DFT results

## ordered KIn0.5Ga0.5Te2 [I-4]
DFT-r2SCAN results
mean atomic volume: 38.6 Å³ per atom

## Rb4Pb2Ti3O7 [P-1], non-spin-polarized
r²SCAN+rVV10 results
mean atomic volume: 22.8 Å³ per atom

## Cs3TeI [Pnma]
DFT-PBE results
mean atomic volume: 59.4 Å³ per atom

## TiVN [P4/nmm]
DFT-r2SCAN results
mean atomic volume: 11.0 Å³ per atom

## Cs2AgTaS4 [C2]
HSEsol results
mean atomic volume: 31.7 Å³ per atom
expt.: Cs2AgTaS4 (Fddd): volume = 32.40 Å³/atom (diffraction)

## Co9H [P-3m1]
DFT-r2SCAN results
mean atomic volume: 10.0 Å³ per atom

## CaZn2P2 [P-3m1]
DFT-PBE results
mean atomic volume: 19.4 Å³ per atom
expt.: volume = 19.31 Å³/atom (diffraction)

## RbUF6 [Cmme]
r²SCAN+rVV10 results
mean atomic volume: 17.3 Å³ per atom